Computed values

Calculations on Fe2HfSi2 [Pbcm] (-4.5% biaxial strain in the (100) plane) with MACE-MPA-0 (machine-learned potential) yield a mean atomic volume of 12.0 Å3/atom.
Measurements on Al (Fm-3m) find a volume of 16.41 Å³/atom (diffraction). With PBE, we obtain for Al [Fm-3m] a mean atomic volume of 16.5 Å3/atom.
With PBE, we obtain for ZrNbO4 [Pmc21, No. 26] a mean atomic volume of 11.6 Å3/atom.
When Rb2PbO3 (Cmc21) is measured, the volume is 20.34 Å³/atom (diffraction). With PBEsol, we obtain for Rb2PbO3 [Cmcm] a mean atomic volume of 20.2 Å3/atom.
In experiments on unstrained SiO2 (P63/mmc), the volume is 15.23 Å³/atom (diffraction). With MACE-MPA-0 (machine-learned potential), we obtain for β-tridymite SiO2 [P63/mmc, No. 194] (-2% uniaxial strain along [1-100]) a mean atomic volume of 17.2 Å3/atom.
With MACE-MPA-0 (machine-learned potential), we obtain for SrAl2ZrO6 [P4/mmm] (at 2 GPa) a mean atomic volume of 10.2 Å3/atom.
Calculations on LiSbS2 [Pmmm] (at 4 GPa) with PBEsol yield a mean atomic volume of 20.3 Å3/atom.
Calculations on CoNi2Si6 [Immm, No. 71] (-0.8% biaxial strain in the (001) plane) with GFN1-xTB (tight binding) yield a mean atomic volume of 14.3 Å3/atom.